Calculated properties

RPBE predicts that BaMgBiCl [P4/nmm] (under an applied pressure of 1.5 GPa) has an average volume per atom of 36.8 Å3/atom.
AM05 gives MgO [Fm-3m] an average volume per atom of 9.6 Å3/atom. In the lab, MgO (Fm-3m) shows a volume of 9.28 Å³/atom (77 K, diffraction).
DFT-LDA predicts that In3BN4 [P3m1] has an average volume per atom of 12.8 Å3/atom.
DFT-LDA gives Ca3Fe2O6 [I4/mmm] an average volume per atom of 11.0 Å3/atom.
LAK gives NaCl-type InTe (under an applied pressure of 4 GPa) an average volume per atom of 30.0 Å3/atom. In experiments on InTe (Fm-3m) at ambient pressure, the volume is 29.22 Å³/atom (diffraction).
PET-OMAD-S (machine-learned potential) gives AgCl [F-43m] (ε_[110] = +1%, uniaxial) an average volume per atom of 25.5 Å3/atom. Measurements on unstrained AgCl (Fm-3m) find a volume of 21.33 Å³/atom (diffraction).
MACE-MPA-0 (machine-learned potential) gives GeCd3Zn2O6 [P3m1] an average volume per atom of 14.9 Å3/atom.
r²SCAN+SOC gives Hf2Ag [I4/mmm] an average volume per atom of 20.4 Å3/atom.
GFN1-xTB (tight binding) gives Si2C3 [R3m] (at 3 GPa) (remark: doubtful: it relaxed to a cell whose proportions differ from the given one's by over 8%) an average volume per atom of 10.2 Å3/atom.
PET-OMAD-S (machine-learned potential) predicts that Sn2Ge3Si3 [P3m1] (under an applied pressure of 4 GPa) has an average volume per atom of 23.0 Å3/atom.
GGA-PBEsol predicts that RbKCu2O4 [Amm2] has an average volume per atom of 18.4 Å3/atom.
SevenNet-l3i5 (machine-learned potential) gives AuHgGe8 [C222] an average volume per atom of 21.0 Å3/atom.
PET-OMat-S (machine-learned potential) gives Na2TaNbAs4 [C2/m] (remark: doubtful: it relaxed to a cell whose proportions differ from the given one's by over 8%) an average volume per atom of 20.8 Å3/atom.
GGA-PBEsol predicts that YScInN3 [P3m1] ((10-10) in-plane biaxial strain of +1.6%) has an average volume per atom of 12.9 Å3/atom.
GGA-PBEsol gives PbMgS2 [P3m1] an average volume per atom of 27.7 Å3/atom.
GGA-PBE predicts that HfZr4Se10 [R-3m] has an average volume per atom of 23.7 Å3/atom.
GGA-PBE gives wurtzite GaN an average volume per atom of 11.8 Å3/atom. Experiment gives it a volume of 11.52 Å³/atom (diffraction).
GGA-PBE gives Re3B [Cmcm] an average volume per atom of 12.5 Å3/atom. As measured, Re3B (Cmcm) has a volume of 12.21 Å³/atom (diffraction).
GGA-PBE predicts that Cu5Hg [P3m1] has an average volume per atom of 14.1 Å3/atom.
GGA-PBEsol predicts that B2 CoFe has an average volume per atom of 11.0 Å3/atom. As measured, it has a volume of 11.66 Å³/atom (diffraction).
SevenNet-l3i5 (machine-learned potential) predicts that anti-NiAs-type NbN (relaxed from P63/mmc) has an average volume per atom of 11.0 Å3/atom. As measured, it has a volume of 10.55 Å³/atom (diffraction).
SevenNet-l3i5 (machine-learned potential) predicts that MgZn3O4 [P3m1] has an average volume per atom of 12.4 Å3/atom.
PET-OMAD-S (machine-learned potential) predicts that GeSnZr2O6 [P4/mmm] (under an applied pressure of 4 GPa) has an average volume per atom of 13.5 Å3/atom.
MACE-MPA-0 (machine-learned potential) gives NbMoN2 [P-3m1] an average volume per atom of 10.5 Å3/atom.